Simulation summary

Task: estimate the PBE result for cubic spinel ZnV2O4.
Answer: atomic volume 10.7 Å3/atom
In the lab, ZnV2O4 (Fd-3m) shows a volume of 10.62 Å³/atom (diffraction).